1T-VSe2, strained +3% in shear between [1-100] and [11-20] by DFT-LDA (remark: doubtful) -> lowest optical-branch frequency at the BZ center (negative for an imaginary mode) 151.8 cm⁻¹
In2Ba (space group P6/mmm) by DFT-LDA -> Debye temperature from elastic constants 188.6 K
Ni2Pd2GeSi (space group P4mm) by DFT-LDA (remark: doubtful: it includes the strain energy of another functional's geometry) -> ΔH_f -0.60 eV/atom
SnSbAs2 (space group Cm) by SG4 -> ΔH_f -0.05 eV/atom
Mg3Mn3Se4Te2 (space group P3m1), +3% biaxial strain in the (0001) plane by HSE06 hybrid DFT (remark: not the ground state) -> net spin moment 1.25 μ_B/atom
AlGaEu2 (space group R3m) by rVV10 -> computed bandgap energy 0.00 eV
SnGe3Si6 (space group R3m), (0001) plane strained biaxially by +2.4%, remaining dimensions unchanged by AM05 -> computed bandgap energy 0.00 eV
SrTe2O6 (space group R3) by MACE-MPA-0+D3(BJ) (machine-learned potential) -> average volume per atom 15.1 Å³/atom
CuRuZr4 (space group Cmmm), +0.5% (100) biaxial strain by DFT (PBEsol) -> lowest optical-branch frequency at the BZ center (negative for an imaginary mode) 92.42 cm⁻¹
La6TeS12 (space group R-3) by DFT (PBEsol) (remark: without LO-TO splitting) -> ω_max(Γ) 295 cm⁻¹
La2Ir2Ni (space group Immm), +3% biaxial strain in the (001) plane by r2SCAN meta-GGA -> D(E) averaged from about 0.2 eV below to about 0.2 eV above E_F 0.477 states/eV per atom, E_strain 23.87 meV atom⁻¹, average in-plane stress (tensile positive) 5.808 GPa
CdCN2 (space group R-3m) by PET-OMat-S (machine-learned potential) -> average volume per atom 13.7 Å³/atom [experimental value: volume = 13.10 Å³/atom (diffraction)]
Mg3CaSe4 (space group Cm), 2 GPa by evGW0@PBEsol -> computed bandgap energy 3.24 eV
Cd2BaS3 (space group Immm) by HSE06 hybrid DFT -> ΔH_f -1.14 eV/atom
AuFeF6 (space group R-3), +1.6% (10-10) biaxial strain by HSE06 hybrid DFT -> lowest optical-branch frequency at the BZ center (negative for an imaginary mode) 75.79 cm⁻¹
Ga3InSc2N6 (space group P-3m1) by DFT (PBEsol) -> ΔH_f -0.73 eV/atom
ZrMgN2 (space group I4_1/amd), -3% (001) biaxial strain by PET-MAD-S 1.6 (machine-learned potential) -> average volume per atom 11.1 Å³/atom
RhAgCs2Cl6 (space group P-3m1), (10-10) plane strained biaxially by +2%, remaining dimensions unchanged by r2SCAN meta-GGA -> E_strain 1.805 meV atom⁻¹, average in-plane stress (tensile positive) 0.466 GPa
GaTlS2 (space group I4/mcm) by PET-OMAD-S (machine-learned potential) -> ΔH_f -0.57 eV/atom
CoCuW2P4 (space group P-3m1) by r2SCAN meta-GGA -> average volume per atom 13.7 Å³/atom
Bi3Sn4Mg2As (space group Cm) by HSE06 hybrid DFT -> computed bandgap energy 0.00 eV
V2TaTiGe2 (space group P4mm) by SG4 -> D(E) averaged from about 0.2 eV below to about 0.2 eV above E_F 0.449 states/eV per atom
Sc2HfCu (space group P4/mmm) by r2SCAN meta-GGA -> lattice constant a 3.165 Å, lattice parameter c 8.022 Å, crystal density 6.861 g/cm3, mean nearest-neighbour (NN) spacing 2.902 Å, minimum distance from Sc to its nearest neighbors 2.815 Å, first-shell Sc bond distance (max.) 3.415 Å
HgPbSeTe (space group P3m1) by DFT (PBEsol) (remark: without LO-TO splitting) -> ω_max(Γ) 162 cm⁻¹